Computed values

## NaSrGa6 [P4/mmm]
DFT-PBE results
heat of formation: -0.1 eV/atom

## ZrTiN2 [P4/mmm]
DFT-r2SCAN results
remark: doubtful: it includes the strain energy of another functional's geometry
heat of formation: -1.9 eV/atom

## CaGa2Zn2 [P4/nmm]
DFT-PBE results
heat of formation: -0.3 eV/atom

## YSc2GaN4 [R-3m]
DFT-PBEsol results
heat of formation: -1.5 eV/atom

## Hf3S5Se3Zr [Cm]
r2SCAN+D3(BJ) results
heat of formation: -1.8 eV/atom

## Nb2Mo2S7Se [P3m1]
SevenNet-l3i5 (machine-learned potential) results
remark: doubtful: it includes the strain energy of another functional's geometry
heat of formation: -0.9 eV/atom

## NiFe2 [Fm-3m]
DFT-PBE results
heat of formation: 0.5 eV/atom

## NiRh2Sn [Fm-3m]
DFT-PBE results
heat of formation: -0.2 eV/atom

## InSbSeTe2, freestanding sheet
DFT-PBE results
heat of formation: -0.2 eV/atom

## AlBiLaO6Sc [P4/n]
MACE-MPA-0 (machine-learned potential) results
heat of formation: -2.9 eV/atom

## Pb2ScTaO6 (lead scandium tantalate) [Amm2]
MACE-MPA-0 (machine-learned potential) results
heat of formation: -2.5 eV/atom

## MoReSe4 [P-6m2]
DFT-PBE results
remark: doubtful: it includes the strain energy of another functional's geometry
heat of formation: -0.3 eV/atom

## ReRu [R-3m]
DFT-PBE results
heat of formation: 0.1 eV/atom

## CdNi2Si [P63/mmc]
vdW-DF-cx results
remark: doubtful: it includes the strain energy of another functional's geometry
heat of formation: -0.3 eV/atom

## ZrSiO4 (zirconium silicate) [R-3m]
DFT-PBE results
heat of formation: -2.4 eV/atom
observed: ZrSiO4 (zircon, I41/amd): formation enthalpy = -2031.5 kJ/mol (298 K)

## Al2PSb [P4/mmm]
PET-MAD-S 1.6 (machine-learned potential) results
heat of formation: 0.0 eV/atom

## Co2Ni3Si10 [Immm]
DFT (LDA) results
remark: doubtful: it includes the strain energy of another functional's geometry
heat of formation: -0.5 eV/atom

## Co3GeSi2Ti3 [P-6]
TPSS results
remark: doubtful: it includes the strain energy of another functional's geometry
heat of formation: -0.8 eV/atom

## Ba2FeHgO4 [P4/mmm]
RPBE results
remark: doubtful: it includes the strain energy of another functional's geometry
heat of formation: -1.8 eV/atom

## CuSbS2 (copper antimony disulfide) [R-3m]
DFT-PBEsol results
heat of formation: -0.2 eV/atom
observed: CuSbS2 (Pnma): formation enthalpy = -126.9 kJ/mol, or -0.3288 eV/atom (powder, 298 K, EMF with a Cu+ solid electrolyte)

## N8Si3Sn3 [C2]
SevenNet-0 (machine-learned potential) results
heat of formation: -0.3 eV/atom

## As3B4Bi5In4 [Pmm2]
PET-MAD-S 1.6 (machine-learned potential) results
remark: doubtful: it relaxed to a cell whose proportions differ from the given one's by over 8%
heat of formation: 0.4 eV/atom

## Ag2Ga2SeTe3 [Fmm2]
DFT-PBE results
remark: doubtful: it includes the strain energy of another functional's geometry
heat of formation: -0.1 eV/atom

## Mg2Sb [I4/mmm]
PET-OMAD-S (machine-learned potential) results
heat of formation: -0.3 eV/atom